Compound	Symmetry	Case	lab value	Theory	Volume [Å³/atom]
cubic InN	-	P = 7.5 GPa	InN (P63mc) at ambient pressure: volume 15.39 Å³/atom (diffraction)	GFN1-xTB (tight binding)	16
ordered MgMnSn$_{0.25}$Si$_{0.5}$Ge$_{0.25}$	I4mm	-	-	DFT (PBEsol)	16